Calculations on palladium aluminum selenide (PdAl2Se4) [I-42m, no. 121] with LDA yield a volume of 23 Å³/atom.
Calculations on the Co-Ni-Al compound Co2NiAl3 [P4/mmm, no. 123] with HISS yield a volume of 11 Å³/atom.
With MACE-MPA-0 (machine-learned potential), we obtain for Cd2SnSiP4 [I-42m, no. 121] a compression modulus of 69 GPa.
With WC, we obtain for B4AlPSb4 [R3m, no. 160] a DOS within ~0.2 eV of E_F of 0.161 states/eV per atom.
With r²SCAN, we obtain for the Ba-Bi compound Ba2Bi3 [Immm, no. 71] (ε_biax = -1% in the (001) plane) a volume of 39 Å³/atom. In the lab, unstrained Ba2Bi3 (Immm) shows a volume of 38.43 Å³/atom (293 K, diffraction).
With HSE, we obtain for AgInSeTe [Cc, no. 9] a maximum zone-centre vibrational frequency of the computational cell of 201.4 1/cm.
With HSE, we obtain for CsZn4P2As [P4/mmm, no. 123] (remark: without LO-TO splitting) a highest Γ-point phonon frequency of 310 1/cm.
With HSE, we obtain for Rb3At2IBr3Cl3 [Cm, no. 8] a calculated E_g (direct) of 2.844 eV.
With r²SCAN, we obtain for magnesium cadmium zinc sulfide (Mg2CdZnS4) [P-42m, no. 111] a minimum optical phonon frequency ω_min at the Γ point (imaginary modes negative) of 70.80 1/cm, a one-third of the trace of the high-frequency dielectric tensor of 4.540, a static refractive index n(0) averaged over directions of 2.131 and an optical anisotropy Δn (n_e − n_o) of -0.028.
Calculations on HfSn2GeO8 [Cmm2] with GGA-PBEsol yield a static refractive index n(0) averaged over directions of 2.142.
Calculations on As2Se3 (diarsenic triselenide) [Pnma, no. 62] with r2SCAN+rVV10 (remark: without LO-TO splitting) yield a highest Γ-point phonon frequency of 279 1/cm.
With GGA-PBEsol, we obtain for In3GaP3As [Pm] (-1.5% biaxial strain in the (001) plane) a volume of 24 Å³/atom.
With GGA-PBEsol, we obtain for the Cu-Ir-Ga compound Cu3Ir4Ga2 [P-3m1, no. 164] a DOS within ~0.2 eV of E_F of 0.781 states/eV per atom, a polycrystalline shear modulus in the Voigt-Reuss-Hill approximation of 70.22 GPa, a Hill-averaged Young's modulus of 192.3 GPa, a C11 of 381.7 GPa, a C12 of 189.2 GPa and a C13 of 164.4 GPa.
Calculations on Mg2NiAu3 [R-3m] with r²SCAN yield a DOS within ~0.2 eV of E_F of 0.508 states/eV per atom.
With r²SCAN, we obtain for the Mg-Sc-Ni-Cu compound MgScNiCu [F-43m, no. 216] a heat of formation of -0.2 eV per atom.
With PET-OMat-S (machine-learned potential), we obtain for La2AgAuIn2Ga4 [C2, no. 5] (ε_biax = -1.6% in the (001) plane) a minimum optical phonon frequency ω_min at the Γ point (imaginary modes negative) of 37.62 1/cm.